With CHGNet 0.3.0+D3(BJ) (machine-learned potential), we obtain for LiHgBr$_{3}$ (#12) (+1% isotropic strain within the (001) plane) a volume of 28.7 A^3/atom. With DFT (PBEsol), we obtain for InGa6P4Sb3 (Cm) a volume of 24.1 A^3/atom. Calculations on Na$_{2}$AgBr$_{3}$ (#139) with AM05 yield a volume of 25.8 A^3/atom. Calculations on ScCuS$_{2}$ (#166) with PET-OMAD-S (machine-learned potential) yield a volume of 21.1 A^3/atom. As measured, ScCuS2 (P3m1) has a volume of 18.40 Å³/atom (diffraction). Calculations on gamma'-MoC (P63/mmc) (at 4 GPa) with r2SCAN+SOC yield a volume of 10.3 A^3/atom. Calculations on CsMgH$_{2}$F (#123) with r2SCAN+D3(BJ)-ATM yield a volume of 14.9 A^3/atom. Calculations on Ba$_{2}$ScZrO$_{6}$ (#225) with SevenNet-l3i5 (machine-learned potential) yield a volume of 15.2 A^3/atom. Calculations on WMo$_{2}$Re (#123) with DFT (PBEsol) yield a volume of 15.3 A^3/atom. Calculations on Hf$_{3}$Au$_{2}$ (#139) with mBEEF yield a volume of 19.3 A^3/atom. Calculations on WO$_{3}$ (#113) (+1.5% isotropic strain within the (001) plane) with WC yield a volume of 14.1 A^3/atom. Experimentally, unstrained WO3 (P21/c) has a volume of 13.22 Å³/atom (diffraction). Calculations on CsPbBr$_{3}$ (#63) (+1.2% isotropic strain within the (010) plane) with PET-MAD-S 1.6 (machine-learned potential) yield a volume of 38.9 A^3/atom. In experiments on unstrained CsPbBr3 (Pnma), the volume is 39.83 Å³/atom (diffraction). With PET-MAD-S 1.6 (machine-learned potential), we obtain for HgSe (R3m) a volume of 29.8 A^3/atom. In the lab, HgSe (F-43m) shows a volume of 28.15 Å³/atom (diffraction). With r2SCAN+rVV10, we obtain for SrPt$_{4}$O$_{8}$ (#166) a volume of 15.3 A^3/atom. Calculations on AlBAsSb (#160) with r2SCAN+rVV10 yield a volume of 21.1 A^3/atom. With MS0, we obtain for ordered Ga$_{0.5}$Al$_{0.5}$Sb (#160) (+1.2% isotropic strain within the (0001) plane) a volume of 29.8 A^3/atom. With PET-OMAD-S+D3(BJ) (machine-learned potential), we obtain for GaAl3N4 (P-43m) a volume of 10.5 A^3/atom. Calculations on ordered Si$_{0.5}$Ge$_{0.5}$ (#115) ([100] axis strained uniaxially by +3%) with DFT (PBEsol) yield a volume of 21.6 A^3/atom. With MACE-MPA-0 (machine-learned potential), we obtain for CaSn$_{2}$ (#63) a volume of 27.8 A^3/atom. Calculations on ordered Si$_{0.125}$Ge$_{0.875}$ (#115) ([110] axis strained uniaxially by -1%) with PET-OMAD-S (machine-learned potential) yield a volume of 22.3 A^3/atom. Calculations on MgSnF$_{6}$ (#148) with PET-MAD-S 1.6 (machine-learned potential) yield a volume of 13.2 A^3/atom. With r2SCAN meta-GGA, we obtain for SrCuSi (#129) a volume of 21.6 A^3/atom. Calculations on Ca$_{3}$MgAg$_{2}$ (#123) with r2SCAN meta-GGA yield a volume of 27.1 A^3/atom. With PET-MAD-S 1.6+D3(BJ) (machine-learned potential), we obtain for ordered Rb$_{0.5}$K$_{0.5}$O (#15) ([001] axis strained uniaxially by +0.75%) a volume of 20.0 A^3/atom. With PET-OMat-S (machine-learned potential), we obtain for PbSi4C (Imm2) (-3.6% uniaxial strain along [010]) a volume of 19.2 A^3/atom. With PET-OMAD-S (machine-learned potential), we obtain for ordered In$_{0.5}$Ga$_{0.5}$Se (#11) a volume of 29.3 A^3/atom. With r2SCAN meta-GGA, we obtain for Ca2AgMg (Amm2) a volume of 29.8 A^3/atom. With PET-OMat-S (machine-learned potential), we obtain for CaIrSn (#129) (+1.5% isotropic strain within the (001) plane) a volume of 24.0 A^3/atom. With AM05, we obtain for Sr$_{2}$LuAsO$_{6}$ (#12) a volume of 12.7 A^3/atom. With GFN1-xTB (tight binding), we obtain for Pb$_{3}$SnSe$_{4}$ (#166) (-2% isotropic strain within the (0001) plane) a volume of 24.7 A^3/atom. Calculations on D019 WCo3 (P63/mmc) (-3% biaxial strain in the (0001) plane) with r2SCAN meta-GGA yield a volume of 10.9 A^3/atom. In the lab, unstrained WCo3 (P63/mmc) shows a volume of 11.69 Å³/atom (diffraction). With DFT-LDA, we obtain for Ga$_{3}$NAs$_{2}$ (#156) (+2.4% isotropic strain within the (10$\bar{1}$0) plane) a volume of 18.9 A^3/atom. With PET-OMAD-S (machine-learned potential), we obtain for MgHf$_{2}$Sn (#123) a volume of 20.6 A^3/atom.